DFT results

Be1 O4 S1 in I-4 by B3LYP -> cell volume per atom 12.4 Å^3/atom [experiment: volume 11.59 Å³/atom (diffraction)]
Ag2 O2 Pd1 in Immm by r²SCAN -> cell volume per atom 13.6 Å^3/atom [experiment: volume 13.56 Å³/atom (diffraction)]
orthorhombic BaI<sub>2</sub> by BEEF-vdW -> cell volume per atom 45.0 Å^3/atom [experiment: volume 42.18 Å³/atom (diffraction)]
cubic Li<sub>2</sub>S by BLYP -> cell volume per atom 15.9 Å^3/atom [experiment: volume 15.62 Å³/atom (diffraction)]